Computed values

- LiSi2N3(110) slab (Cmc2_1, #36), 13.8 Å thick: DFT-PBEsol ionization potential (IP) 5.60 eV
- GaAlN2 (P3m1), (11-20) surface, 7.9 Å film: DFT-PBEsol mean distance to the closest neighbouring atom 1.862 Å, vertical distance between the film's topmost and bottommost nuclei 6.406 Å, shortest interatomic contact 1.797 Å
- GaSb (P4/mmm): DFT-PBEsol (remark: doubtful: it includes the strain energy of another functional's geometry) E_form 0.02 eV/atom [experimental value: GaSb (zincblende, F-43m): formation enthalpy -44 kJ/mol (298 K)]
- alpha-GaLiO2(11-20) slab, 4.4 Å thick: DFT-PBEsol ionization potential (IP) 5.51 eV
- Ga2Al2Te2SeS, freestanding sheet: PBE0@PBE (remark: doubtful) E_vac − E_CBM 3.46 eV
- Pb2TeS (R-3m), neutral O interstitial, 28-atom cell: DFT-r2SCAN maximum atomic displacement in the host lattice 0.628 Å
- Al2Ga3P2As3(11-20) slab (R3m, #160), 4.0 Å thick: SevenNet-l3i5 (machine-learned potential) surface energy 0.56 J/m²
- BiAgCs2I5Br (I4mm, #107): DFT-PBEsol average electron effective mass 0.21 m_0
- MoHfN2 (P-6m2, #187): DFT-PBE DOS within ~0.2 eV of EF 0.273 states/eV per atom, mean Fermi speed 2.280 10⁵ m/s
- TaHfN2(11-20) slab (P-6m2, #187), 7.5 Å thick: DFT-r2SCAN WF 4.21 eV
- rhombohedral TiBaO3 (R3m, #160): DFT-PBEsol ε(0) 63.2 [experimental value: static permittivity 500 (trigonal, 173 to 203 K, approximate, below 1e8 Hz)]
- PtMnSe2S2, freestanding sheet: HSEsol ionization potential (IP) 6.04 eV
- MoNbN2(11-20) slab (P-6m2, #187), 7.4 Å thick: AM05 WF 3.77 eV
- WTiSi4(010) slab (Amm2, #38), 10.0 Å thick: DFT-r2SCAN WF 4.65 eV
- ordered PtCd0.5Zn0.5(110) slab (P4/mmm, #123), 8.2 Å thick: DFT-r2SCAN WF 4.56 eV
- BiAlO3 (R-3, #148): DFT-PBEsol calculated min. direct gap 3.355 eV
- BiSbI6 (R3, #146), freestanding sheet, number of layers: 1: HSE06@PBE E_vac − E_CBM 3.66 eV
- NiCoHfY(010) slab (Pmc2_1, #26), 5.1 Å thick: PET-MAD-S 1.6 (machine-learned potential) surface energy 1.56 J/m²
- GaAlO3 (R3c, #161), neutral V_Al center, pure-element reservoirs, 40-atom supercell: DFT-r2SCAN formation energy E_f 12.98 eV
- Nb2W (P-3m1, #164), vanadium on the tungsten site, in-plane biaxial strain of +1%, (0001) orientation (pseudocubic {111}), 1-in-9 substitution: DFT-PBE DOS within ~0.4 eV of EF 0.975 states/eV per atom
- MoSeTe (R3m, #160), freestanding sheet, 3 monolayers: r²SCAN+D3(BJ) (remark: doubtful) ionization potential (IP) 5.67 eV
- MoNbB4 (Pmmm, #47), neutral V_Nb center, pure-element reservoirs, 24-atom supercell: DFT-PBEsol formation energy E_f 1.78 eV
- CdZnTe2 (P3m1), (11-20) surface, 13.3 Å film: DFT (LDA) calculated bandgap energy 1.45 eV
- Sc3BiSe2Te2S2, freestanding sheet: revTPSS (remark: doubtful: it includes the strain energy of another functional's geometry) E_form -1.29 eV/atom
- zinc-blende AlAs (F-43m): DFT-PBEsol unit-cell parameter a 5.679 Å, D_calc 3.695 g/cc, mean distance to the closest neighbouring atom 2.459 Å, average distance between As and its 4 nearest neighbours 2.459 Å [experimental value: a = 5.661 Å (powder, Debye-Scherrer X-ray diffraction), density 3.76 g/cm³ (zincblende, calculated from lattice parameter)]
- Al2Ga2InSb2As3 (Cm, #8): DFT-PBE E_form -0.27 eV/atom
- FeSi-type BeAu(001) slab, 9.3 Å thick: DFT (LDA) (remark: doubtful: it includes the strain energy of another functional's geometry) surface energy 1.49 J/m²
- tetragonal ZrO2(100) slab, 9.0 Å thick: DFT (LDA) ionization potential (IP) 5.47 eV
- ordered GaSe0.625S0.375 (P3m1, #156): DFT-HSE06 calculated largest Eg near the Fermi energy 1.915 eV, calculated HOMO-LUMO gap 1.915 eV
- V2CN (P4/mmm), B substituting for C, 1 in 8: DFT-PBE unit-cell parameter a 2.927 Å, length of lattice vector c 4.155 Å, average distance from the dopant site to its 6 nearest neighbors 2.117 Å, relative change in mean atomic volume 0.494 %
- Bi4SSeTe4 (C2/m), sheet, 2 layers: PBE+D3(BJ) cleavage energy 0.43 J/m²
- spinel Ge3N4, neutral V_Ge center (6-fold site), cell size N_atoms = 28: DFT-PBEsol average outward displacement of the defect's nearest neighbors 0.131 Å, maximum atomic displacement in the host lattice 0.162 Å